DFT results

[GFN1-xTB (tight binding)] zinc-blende gallium monoarsenide, under biaxial strain of -2% in the (110) plane: E_strain = 6.492 meV atom⁻¹, mean biaxial stress (tension positive) = -2.226 GPa
[PBE+D3] Hg₃SSeTe in #156 (remark: without LO-TO splitting): highest phonon wavenumber at q = 0 (without LO–TO splitting) = 236 cm-1
[PBE] WMoPt₃Al₇ in #149, under biaxial strain of -4.5% in the (112̄0) plane: density of states within about 0.4 eV of the Fermi energy = 0.439 states/eV per atom, E_strain = 54.64 meV atom⁻¹, mean biaxial stress (tension positive) = -13.43 GPa
[vdW-DF-cx] CdSn₃O₄ in #8 (remark: doubtful: it relaxed to a cell whose proportions differ from the given one's by over 8%): reciprocal of the direction-averaged inverse hole effective mass = 1.311 mₑ
[r2SCAN+D3(BJ)] WV₂ReS₈ in #25: density ρ = 5.839 g/cc, nearest-neighbor distance averaged over all atoms = 2.349 Å, length of lattice vector a = 3.139 Å, length of lattice vector b = 12.10 Å, c lattice constant = 5.455 Å, average distance from the V site to its 6 nearest neighbors = 2.344 Å
[PBEsol] FeNiTe₂ in #164, under biaxial strain of -1.5% in the (101̄0) plane: volume per atom = 17 Å^3/atom
[r2SCAN] Au₂BiScO₄ in #164, under biaxial strain of -1.5% in the (0001) plane: E_strain = 3.332 meV atom⁻¹, mean biaxial stress (tension positive) = -2.035 GPa
[PBEsol] Sc2GaAlO6 in Cm: length of lattice vector a = 12.07 Å, length of lattice vector b = 3.160 Å, c lattice constant = 5.772 Å, density ρ = 4.282 g/cc, nearest-neighbor distance averaged over all atoms = 1.897 Å, interaxial angle β in the conventional cell = 95.30 degrees
[PET-OMAD-S (machine-learned potential)] B2 NiAl in Pm-3m, +2% uniaxial strain along [111]: E_strain = 3.685 meV atom⁻¹, uniaxial stress (tension positive) = 4.913 GPa
[PBEsol] ThSbS in #129: single-crystal elastic constant C33 = 179.2 GPa, single-crystal elastic constant C44 = 42.61 GPa, ν_H = 0.276, speed of sound (longitudinal, polycrystalline) = 4.244 km s⁻¹, S-wave velocity of the polycrystalline material = 2.359 km s⁻¹, Debye temperature derived from elastic moduli = 270.7 K
[PET-MAD-S 1.6 (machine-learned potential)] Al2NP in R3m: volume per atom = 15 Å^3/atom
[r2SCAN+D3(BJ)] W₃SnSe₃Te₅ in #6: average distance from the Sn site to its 8 nearest neighbors = 2.976 Å
[PET-OMat-S (machine-learned potential)] CdHgS₂ in #115, constrained to the CdHgSe₂ lattice: B_0 = 25 GPa
[PBE] Ga₂ZnO₄ in #227, constrained to the Sc₂ZnO₄ lattice: nearest-neighbor distance averaged over all atoms = 2.097 Å, average distance from the Ga site to its 6 nearest neighbors = 2.095 Å
[LDA] ω-hafnium metal: single-crystal elastic constant C13 = 58.45 GPa, single-crystal elastic constant C33 = 262.6 GPa, single-crystal elastic constant C44 = 49.41 GPa, ν_H = 0.282, speed of sound (longitudinal, polycrystalline) = 3.805 km s⁻¹, S-wave velocity of the polycrystalline material = 2.097 km s⁻¹ [measured: Hf (P63/mmc): Poisson's ratio = 0.29 (298 K), longitudinal speed of sound = 3840 m/s, or 3.84 km/s (polycrystal); Hf (hcp, P63/mmc): transverse speed of sound = 2000 m/s]
[rSCAN] SnSi₂O₆ in #21: volume per atom = 16 Å^3/atom
[PBEsol] face-centered cubic gold: B_0 = 176 GPa [measured: bulk modulus = 173.2 GPa (fcc, 293 K)]
[GFN1-xTB (tight binding)] SnSi₂Ge₃ in #9, under biaxial strain of -1.5% in the (001) plane: volume per atom = 24 Å^3/atom
[PBEsol] Sb₄Se₃Te₃, freestanding sheet: calculated bandgap = 0.5 eV
[PBE] Ba₂SbTaO₆ in #148 (remark: without LO-TO splitting): highest phonon wavenumber at q = 0 (without LO–TO splitting) = 735 cm-1
[PBE] HfWTi₂O₈ in #6, under biaxial strain of -0.5% in the (001) plane (remark: doubtful): density of states within about 0.4 eV of the Fermi energy = 0.412 states/eV per atom
[rSCAN] cotunnite HfO2 in Pnma, at 4.5 GPa: volume per atom = 10 Å^3/atom [measured: HfO2 (P21/c) at ambient pressure: volume = 11.53 Å³/atom (diffraction)]
[MACE-MPA-0 (machine-learned potential)] Si₅C₃Ge₂ in #160: Hill-averaged shear modulus G_H = 41.68 GPa, Young's modulus (Voigt–Reuss–Hill average) = 110.2 GPa, single-crystal elastic constant C11 = 139.6 GPa, single-crystal elastic constant C12 = 55.00 GPa, single-crystal elastic constant C13 = 85.25 GPa, single-crystal elastic constant C33 = 254.0 GPa
[PBEsol] Pb₅C₃Ge₂ in #156, 1 GPa: density of states within about 0.2 eV of the Fermi energy = 0.282 states/eV per atom
[r2SCAN] Rb₂CaH₄ in #139, under biaxial strain of -3% in the (110) plane: length of lattice vector a = 4.453 Å, c lattice constant = 14.33 Å, density ρ = 2.516 g/cc, nearest-neighbor distance averaged over all atoms = 2.397 Å, minimum distance from Rb to its nearest neighbors = 2.783 Å, distance from Rb to its farthest first-shell neighbor = 3.223 Å [measured: unstrained Rb2CaH4 (I4/mmm): a = 4.498, c = 14.829 Å (293 K, neutron powder diffraction)]
[revPBE+D3(BJ)] Mg₂Cd₄Se₃Te₃ in #156: calculated bandgap = 0.6 eV
[PBE] NaSnS2 in Imma: density of states within about 0.4 eV of the Fermi energy = 0.257 states/eV per atom
[PBE] CdMnTe₂ in #8: electron band mass = 0.15 mₑ
[PET-OMat-S (machine-learned potential)] TiNbNi₃Al₃ in #160: Hill-averaged shear modulus G_H = 47.44 GPa, Young's modulus (Voigt–Reuss–Hill average) = 127.8 GPa, single-crystal elastic constant C11 = 219.2 GPa, single-crystal elastic constant C12 = 120.7 GPa, single-crystal elastic constant C13 = 82.50 GPa, single-crystal elastic constant C33 = 245.0 GPa
[r2SCAN] KAuS in #63: electron band mass = 0.48 mₑ
[PBE+U] Cd₃MnFeO₅ in #8: length of lattice vector a = 10.31 Å, length of lattice vector b = 4.686 Å, c lattice constant = 7.308 Å, interaxial angle β in the conventional cell = 134.2 degrees
[PBE] PrY in #166 (remark: not the ground state): net spin moment = 1.3 μB/atom